First-principles data

| Compound | Space group | Case | Functional | Result | measured |
|---|---|---|---|---|---|
| Pb12Cs | R-3 | - | DFT-r2SCAN | density 10.01 g/cm³; energy above competing phases 69 meV/atom; cohesive energy 2.66 eV/atom; states at Fermi level 0.50 per eV per atom | - |
| GaInAsP | I2_12_12_1 | - | r2SCAN+rVV10 | formation energy -0.40 eV per atom | - |
| Mn3Ta5 | P4/mmm | - | DFT-r2SCAN | magnetic moment 0.00 μB per atom | - |
| Ba3Ga4O9 | P-1 | - | DFT-HSE06 | calculated least direct gap 4.76 eV; calculated band gap with spin-orbit coupling 4.69 eV; density 5.15 g/cm³; energy above competing phases -30 meV/atom | - |
| BeZnSe2 | I-42d | - | r2SCAN's bands fitted to HSE06's (with spin-orbit coupling) | band gap of the bands used, in HSE06 with spin-orbit coupling 3.46 eV | - |
| triclinic CaGe2O5 | - | - | DFT-r2SCAN | volume 11.4 Å³ per atom | volume 11.35 Å³/atom (diffraction) |
| Ga2Cu2TeSe3 | C2 | - | DFT-HSE06 | calculated least direct gap 1.31 eV; density 5.58 g/cm³; energy above competing phases 14 meV/atom | - |
| Ca3SnTe4 | R-3m | - | DFT-r2SCAN | shear modulus 26 GPa; Young's modulus 64 GPa | - |
| Cu2B2SeS3 | C2 | temperature: 300 | DFT-HSE06 | lattice thermal conductivity along c at 300 K by the Boltzmann equation in HSE06 8.65 W/(m K) | - |
| Y2RaO2 | I4/mmm | - | r2SCAN+rVV10 | volume 29.3 Å³ per atom | - |
| Cr3AlC2 | P-6m2 | - | DFT-r2SCAN | bulk modulus 150 GPa | - |
| half-Heusler MgCuSb | F-43m | (110) surface | DFT-r2SCAN | surface energy 0.83 J/m² | - |
| calcite-type AlBO3 | - | - | DFT-HSE06 | formation energy -2.83 eV per atom | - |
| TiAg2O3 | C2/c | - | r2SCAN+rVV10 | calculated band gap 1.52 eV | - |
| LiKTe | P4/nmm | - | derived from AMSET without the carriers' screening of phonons (r2SCAN's bands fitted to HSE06's, with spin-orbit coupling), and from the phonons' Boltzmann equation (r2SCAN+rVV10) | peak figure of merit with holes at 600 K for the lattice scaled from 300 K 0.103 | - |
| ZrBaN2 | P4/nmm | - | DFT-r2SCAN | density 5.83 g/cm³; energy above competing phases -136 meV/atom; cohesive energy 5.86 eV/atom | - |
| LuYO4 | Cm | - | DFT-r2SCAN | calculated band gap 4.32 eV | - |
| ScBi3Se6 | R-3 | - | r2SCAN+rVV10 | density 6.43 g/cm³; energy above competing phases 86 meV/atom; cohesive energy 3.53 eV/atom | - |
| AlFeMn | P4/nmm | - | r2SCAN+DMFT at 600 K with a fixed double counting, paramagnetic, from the conductivity under 0.5 eV | plasma energy of the conductivity under 0.5 eV by DMFT 3.69 eV | - |
| BeZnTe2 | I-42d | carriers: electrons | PBEsol, with HSE06's band energies | electron mobility from full matrix elements, along the best axis 250 cm²/(V s); electron mobility in the basal plane, where the crystal is tetragonal, trigonal or hexagonal 250 cm²/(V s); electron mobility along c, where the crystal is tetragonal, trigonal or hexagonal 70 cm²/(V s); weighted electron mobility, the mobility times the density-of-states mass to the power 3/2 110 cm²/(V s); momentum relaxation time of electrons 42 fs; size of the Seebeck coefficient with 10¹⁸ electrons per cm³, by that model 400 μV/K | - |
| Pd2CaP2 | I4/mmm | - | DFT-r2SCAN | resistivity at 300 K of a square wire 8 nm wide in r2SCAN, with any correction for spin-orbit coupling 20.0 μΩ cm; Drude lifetime of the electrons at 300 K 9.4 fs; phonon-limited resistivity at 77 K by Ziman's formula in r2SCAN, with any correction for spin-orbit coupling 3.48 μΩ cm; plasma energy in r2SCAN 5.10 eV; rise of the phonon-limited resistivity with temperature at 300 K in r2SCAN, with any correction for spin-orbit coupling 0.362 % per K; ratio of the highest to the lowest resistivity by direction in r2SCAN, with any correction for spin-orbit coupling 2.65 | - |
| Zn2PdCa3 | Pnma | - | DFT-r2SCAN | bulk modulus 37 GPa | - |
| WSeS | P-3m1 | - | r2SCAN+rVV10 | density 8.43 g/cm³; energy above competing phases 11 meV/atom; cohesive energy 5.48 eV/atom | - |
| Mg2Rb2Si2O7 | P-31m | - | r2SCAN with the gap of HSE06, with independent particles | highest principal long-wave refractive index 1.69; energy of the single oscillator that stands for its dispersion 13.7 eV | - |
| (105) Sc5Sb4Te surface | Immm | - | r2SCAN+rVV10 | surface energy 0.69 J/m² | - |
| PtAg4 | R-3m | - | DFT-r2SCAN | bulk modulus 131 GPa | - |
| Zn2GeSe4 | I-42m | - | Boltzmann equation in r2SCAN | share of the lattice thermal conductivity that is tunnelling between modes at 300 K by the Boltzmann equation in r2SCAN 1.14 %; ratio of the best direction's lattice thermal conductivity to the worst's at 300 K by the Boltzmann equation in r2SCAN 1.63; lattice thermal conductivity in its worst direction at 300 K by the Boltzmann equation in r2SCAN 5.65 W/(m K); mean width of the phonons, as a share of their frequency, at 300 K by the Boltzmann equation in r2SCAN 0.95 %; mean lattice thermal conductivity at 300 K by the Boltzmann equation in r2SCAN 6.84 W/(m K); mean lattice thermal conductivity in r2SCAN at 300 K in grains of 20 nm 1.73 W/(m K) | - |
| PaGaMn2O6 | R3 | - | DFT-r2SCAN | lowest optical vibration at Γ 117 cm⁻¹ | - |
| Co3Fe5 | Im-3m | - | DFT-r2SCAN | bulk modulus 206 GPa | - |
| (201) ZrSc3N4 surface | Cmmm | - | DFT-r2SCAN | work function 2.26 eV | - |
| orthorhombic YLaO3 | Pnma | - | r2SCANh | electronic permittivity 4.06; lowest optical vibration at Γ 67 cm⁻¹; highest vibration at Γ, with the longitudinal shift 622 cm⁻¹ | - |
| Sr3BO3As | P6_3/mmc | - | Boltzmann equation in r2SCAN | share of the lattice thermal conductivity that is tunnelling between modes at 300 K by the Boltzmann equation in r2SCAN 5.09 %; ratio of the lattice thermal conductivity in r2SCAN at 300 K in the best direction to that in the worst 1.16; lattice thermal conductivity in r2SCAN at 300 K in the worst direction 2.56 W/(m K); mean width of the phonons, as a share of their frequency, in r2SCAN at 300 K 2.2 %; mean lattice thermal conductivity at 300 K by the Boltzmann equation in r2SCAN 2.83 W/(m K) | - |